Computed values

1T-titanium(IV) telluride (P-3m1), -3% biaxial strain in the (11-20) plane
functional: optB88-vdW
average volume per atom: 27.2 Å3/atom
experiment: unstrained TiTe2 (P-3m1): volume = 26.76 Å³/atom (diffraction)

cubic gold monosulfide (AuS) (Fm-3m)
functional: rev-vdW-DF2
average volume per atom: 17.9 Å3/atom

Cr2B (I4/mcm), -1% uniaxial strain along [001]
functional: DFT-PBEsol
average volume per atom: 9.1 Å3/atom
experiment: unstrained Cr2B (I4/mcm): volume = 9.67 Å³/atom (diffraction)

tetragonal Pb2SeS (P4/mmm), +1.5% biaxial strain in the (001) plane
functional: MS2
average volume per atom: 28.2 Å3/atom

W2B (I4/mcm), at 3 GPa
functional: r²SCAN+SOC
average volume per atom: 12.2 Å3/atom
experiment: W2B (I4/mcm) at ambient pressure: volume = 12.26 Å³/atom (diffraction)

tetragonal Ti3Mo2Al (P4/mmm), at 12 GPa
functional: r²SCAN+SOC
average volume per atom: 14.9 Å3/atom

TaSiSe2 (P63/mmc)
functional: DFT-HSE06
average volume per atom: 20.9 Å3/atom

SrMn3O4 (Cmmm)
functional: r²SCAN+rVV10
average volume per atom: 13.4 Å3/atom

trigonal Zn2Hg2SSe3 (P3m1), +1.6% biaxial strain in the (0001) plane
functional: DFT-HSE06
average volume per atom: 25.9 Å3/atom

monoclinic calcium tellurite (CaTeO3) (P21/c)
functional: DFT-r2SCAN
average volume per atom: 15.4 Å3/atom
experiment: CaTeO3 (P-1): volume = 16.41 Å³/atom (200 K, diffraction)

rhombohedral Mg3S2Se (R3m)
functional: DFT-r2SCAN
average volume per atom: 23.8 Å3/atom

tetragonal Ti4CoCu3 (I4mm), +0.8% biaxial strain in the (001) plane
functional: DFT-r2SCAN
average volume per atom: 13.9 Å3/atom